Q: What does MACE-MPA-0+D3(BJ) (machine-learned potential) give for trigonal Bi₂TeSe (P3m1, #156) (+2.25% biaxial strain in (0001), no Poisson relaxation)?
A: The elastic strain energy is 9.459 meV/atom and the average in-plane stress (σ_xx + σ_yy)/2 (tensile > 0) is 2.009 GPa.

Q: What does HSE06 give for orthorhombic Nb₃VO₈ (Cmmm, #65) (-3% strain applied along the [010] axis) (remark: not the ground state; doubtful: the result may have an error that comes from the set-up or the analysis)?
A: The largest atomic spin magnetic moment is 1.784 μ_B.

Task: estimate the PET-OMat-S (machine-learned potential) result for trigonal CrTiNbN₃ (P3m1, #156).
Answer: lowest zone-centre optic mode frequency (negative when imaginary) 89.34 cm⁻¹

Q: What does PBE give for hexagonal MnCoP (P6̄2m, #189)?
A: The crystallographic density D_x is 7.103 g cm⁻³, the ⟨d_NN⟩ is 2.274 Å, the unit-cell edge length a is 5.841 Å, the unit-cell parameter c is 3.438 Å and the average Co-site bond length (4 nearest neighbors) is 2.243 Å.

Task: estimate the MACE-MPA-0 (machine-learned potential) result for rhombohedral Ta₆NbC₇ (R3̄m, #166).
Answer: average volume per atom 11 Å³/atom

Q: What does PBE give for rhombohedral InGaP₂ (R3m, #160) (at the lattice parameters of InGaAs₂) (remark: without LO-TO splitting)?
A: The highest Γ-point phonon frequency is 284 cm⁻¹.
Experiment gives unstrained InGaP2 (alloy, F-43m) a highest zone-centre phonon of 372 cm⁻¹ (infrared transmission).

Task: estimate the rVV10 result for tetragonal CdO (P4/nmm, #129) (remark: doubtful).
Answer: average DOS within approximately ±0.4 eV of the Fermi level 0.130 states/eV per atom

Task: estimate the PBEsol result for Hf2Zr3O10 (I4/mmm) (+2.4% biaxial strain in the (001) plane).
Answer: average volume per atom 11 Å³/atom

Q: What does PET-OMat-S (machine-learned potential) give for orthorhombic MgSiP₂ (Pna2₁, #33)?
A: The average volume per atom is 21 Å³/atom.
Experiment gives MgSiP2 (I-42d) a volume of 20.65 Å³/atom (diffraction).

Q: What does MACE-MPA-0 (machine-learned potential) give for trigonal MgGeZnO₃ (P3m1, #156)?
A: The average volume per atom is 14 Å³/atom.

Q: What does MACE-MPA-0 (machine-learned potential) give for WO3 (Pm-3m) (+1.2% uniaxial strain along [111]) (remark: without LO-TO splitting)?
A: The highest Γ-point phonon frequency is 583 cm⁻¹.

Q: What does PBEsol give for wurtzite ZnSe?
A: The lowest zone-centre optic mode frequency (negative when imaginary) is 53.25 cm⁻¹.

Q: What does PBEsol give for a 2D sheet of WMoO₆ (isotropic in-plane strain of +1.5%) (remark: doubtful)?
A: The ionization potential is 8.3 eV.

Task: estimate the PBE result for monoclinic Y₂GeSiO₇ (Cm, #8).
Answer: computed band-gap energy 4.4 eV

Q: What does r²SCAN give for rhombohedral Sc₂InBN₄ (R3̄m, #166) (remark: doubtful: it includes the strain energy of another functional's geometry)?
A: The formation energy is -0.6 eV/atom.

Task: estimate the PBEsol result for Sn2GeSiO8 (Cmm2) (+1.5% biaxial strain in the (010) plane).
Answer: elastic strain energy 7.878 meV/atom and average in-plane stress (σ_xx + σ_yy)/2 (tensile > 0) 8.261 GPa